{"compound": "NaCuC₂ (sodium copper carbide)", "space_group": "P4/mmm", "method": "mBEEF", "mean atomic volume [Å3/atom]": 17.4}
{"compound": "Sc₂GeMoO₈", "space_group": "I-4", "method": "DFT-r2SCAN", "mean atomic volume [Å3/atom]": 10.5}
{"compound": "In₆NP₄As", "space_group": "P3m1", "system": "under 2 GPa", "method": "DFT-r2SCAN", "mean atomic volume [Å3/atom]": 23.8}
{"compound": "La-Ir-Zn compound LaIrZn", "space_group": "P-6m2", "method": "PET-OMat-S (machine-learned potential)", "mean atomic volume [Å3/atom]": 22.3}
{"compound": "NaRhO₂ (sodium rhodium oxide)", "space_group": "R3m", "method": "PET-OMat-S (machine-learned potential)", "mean atomic volume [Å3/atom]": 11.5, "expt.": "NaRhO2 (R-3m): volume 10.75 Å³/atom (diffraction)"}
{"compound": "NbNi₂Si₂ (niobium nickel silicide)", "space_group": "I4/mmm", "method": "BLYP", "mean atomic volume [Å3/atom]": 13.7}
{"compound": "YZrPt", "space_group": "P4/nmm", "method": "rMS-RPBEl", "mean atomic volume [Å3/atom]": 24.4}
{"compound": "ordered Sn₀.₇₅Ge₀.₂₅O₂", "space_group": "Pmmm", "method": "rev-vdW-DF2", "mean atomic volume [Å3/atom]": 12.0}
{"compound": "FePtPdNi5", "space_group": "P4/mmm", "method": "DFT-r2SCAN", "mean atomic volume [Å3/atom]": 12.0}
{"compound": "Bi₄O₇ (bismuth oxide)", "space_group": "P-1", "system": "-2% (001) biaxial strain", "method": "DFT-r2SCAN", "mean atomic volume [Å3/atom]": 15.2, "expt.": "unstrained Bi4O7 (P-1): volume 15.47 Å³/atom (diffraction)"}
{"compound": "ordered Rb₀.₅Li₀.₅Br", "space_group": "Immm", "system": "-0.75% strain applied along the [100] axis", "method": "DFT-PBEsol", "mean atomic volume [Å3/atom]": 30.5, "expt.": "unstrained Rb0.5Li0.5Br (Cmcm): volume 31.56 Å³/atom (diffraction)"}
{"compound": "SrMgSSe", "space_group": "R3m", "method": "DFT-r2SCAN", "mean atomic volume [Å3/atom]": 23.8}